First-principles data

PET-OMat-S+D3(BJ) (machine-learned potential) gives orthorhombic copper metasilicate (#51) (-2.4% biaxial strain in the (001) plane) (remark: not the ground state) a volume per atom of 11.4 Å³ per atom. Experimentally, unstrained CuSiO3 (R-3) has a volume of 15.50 Å³/atom (diffraction).

GGA-PBEsol predicts that tetragonal tungsten phosphide (#109) has a formation enthalpy of -0.46 eV atom⁻¹.

r²SCAN predicts that orthorhombic ZnCdTe2 (#25) has a computed Eg of 1.34 eV.

EAM (force field) predicts that FePd2Ni (I4/mmm) has a frequency of the lowest Γ-point optical mode (negative values denote imaginary frequencies) of 129.7 cm^-1.

HSE predicts that orthorhombic FeIr3 (#63) (+1% biaxial strain in the (001) plane) has a computed Eg of 0.00 eV.

r²SCAN predicts that monoclinic CoNbHfSi2 (#12) (+3% biaxial strain in the (010) plane, other dimensions held) has a DOS near EF (about ±0.2 eV) of 0.589 states/eV per atom, an energy relative to the unstrained structure of 35.00 meV/atom and an avg. in-plane stress (+ = tension) of 11.66 GPa.

GGA-PBEsol predicts that Al2B2P3N (P3m1) has an elastic stiffness c33 of 345.4 GPa, an elastic stiffness c44 of 74.24 GPa, a Poisson's ratio (Voigt–Reuss–Hill average) of 0.230, a Vickers hardness (empirical model) of 13.54 GPa, a polycrystalline longitudinal sound velocity of 9.438 km s⁻¹ and a speed of sound (shear waves, polycrystal) of 5.585 km s⁻¹.

MGGAC gives C18Cl12 (C2/c) a computed Eg of 2.32 eV.

GGA-PBEsol gives RuIr (P-3m1) (-1% biaxial strain in the (0001) plane) (remark: doubtful: the average over energy may be far from the value at the Fermi level itself, and can even change the other way) a DOS near EF (about ±0.2 eV) of 0.867 states/eV per atom.

MACE-MPA-0 (machine-learned potential) gives cubic perovskite TlNiF3 (Pm-3m) (remark: not the ground state) a polycrystalline longitudinal sound velocity of 3.941 km s⁻¹, a speed of sound (shear waves, polycrystal) of 2.100 km s⁻¹ and a Debye temperature (elastic) of 288.2 K.

r²SCAN gives rhombohedral AlIn4P4Sb (#160) (-0.5% uniaxial strain along [0001]) an energy relative to the unstrained structure of 0.240 meV/atom and an axial stress under uniaxial loading (tensile positive) of -0.564 GPa.

GGA-PBEsol predicts that cubic Zn6GeO8 (#225) (at 6 GPa) has a volume per atom of 12.8 Å³ per atom.

GGA-PBEsol predicts that monoclinic GaFeSi (#12) has a formation enthalpy of -0.23 eV atom⁻¹.

MACE-MPA-0 (machine-learned potential) gives cubic Y4CaBaO8 (#216) a volume per atom of 17.2 Å³ per atom.

r2SCAN+D3(BJ) predicts that orthorhombic Hg2CdMgS4 (#25) has a volume per atom of 24.6 Å³ per atom.

BEEF-vdW gives orthorhombic Co4NbTi2Ge4 (#71) a DOS near EF (about ±0.4 eV) of 0.758 states/eV per atom.

HSEsol predicts that monoclinic Si2HCl5 (#14) (at 0.5 GPa) has a computed smallest direct gap of 5.901 eV and a hole effective mass (harmonic mean over directions) of 2.561 mₑ.

rVV10 predicts that orthorhombic SnBrI (#62) (+1.5% biaxial strain in the (001) plane) has a me* of 0.41 mₑ.

GGA-PBEsol gives monoclinic H4CrO2Cl2 (#12) (spins up-up-down) a net magnetization of 0.15 μB/atom.

PET-OMat-S (machine-learned potential) predicts that monoclinic Ni2Pd2CoMn (#10) has a volume per atom of 12.8 Å³ per atom.

r²SCAN gives trigonal LiGeBiTe3 (#156) a computed smallest direct gap of 1.197 eV.

GGA-PBEsol predicts that ZrGe (Pnma) (at 4 GPa) has a computed Eg of 0.00 eV. In the lab, ZrGe (Pnma) at ambient pressure shows a band gap of 0 eV (metallic, no gap).

vdW-DF gives CuGaSnSe4 (I-4) a me* of 0.13 mₑ.

PET-OMat-S (machine-learned potential) gives PuOs2Si2 (I4/mmm) a volume per atom of 17.0 Å³ per atom.

r²SCAN predicts that orthorhombic SnK2As2 (#72) (-1.6% uniaxial strain along [010]) (remark: doubtful) has a hole effective mass (harmonic mean over directions) of 1.329 mₑ.

SevenNet-l3i5 (machine-learned potential) gives orthorhombic aluminium arsenate (#63) a bulk elastic modulus of 96 GPa. Experimentally, AlAsO4 (low-quartz type, P3121) has a bulk modulus of 36 GPa (single crystal, single-crystal X-ray diffraction in diamond-anvil cell).

r2SCAN0 predicts that monoclinic HfZnMgO4 (#8) has a lowest photon energy hν with α ≥ 10 μm⁻¹ of 7.148 eV, a R at 589 nm of 7.519 %, an index of refraction n for 589 nm light of 1.756, a 589 nm extinction coefficient of 0.000, an index of refraction n for 193 nm light of 2.072 and a 193 nm extinction coefficient of 0.040.

HSE06+D3 gives triclinic C20H20S2 (#2) (remark: doubtful) a hole effective mass (harmonic mean over directions) of 6.472 mₑ.

GGA-PBEsol predicts that LiLuNiSi (F-43m) has a formation enthalpy of -0.60 eV atom⁻¹.

GLLB-SC predicts that CuPt-ordered Ga2PAs (at 1.5 GPa) has a hole effective mass (harmonic mean over directions) of 0.185 mₑ.

PET-MAD-S 1.6 (machine-learned potential) gives cubic yttrium pyrosilicate (#227) a volume per atom of 10.1 Å³ per atom. As measured, Y2Si2O7 (C2/m) has a volume of 12.92 Å³/atom (280 K, diffraction).

GGA-PBEsol gives ZnCoAl4O8 (F-43m) a hole effective mass (harmonic mean over directions) of 4.087 mₑ, a modulus of rigidity (Hill average) of 98.41 GPa, a Young's modulus (Voigt–Reuss–Hill average) of 254.3 GPa, an elastic stiffness c11 of 287.9 GPa, an elastic stiffness c12 of 161.5 GPa and an elastic stiffness c44 of 132.5 GPa.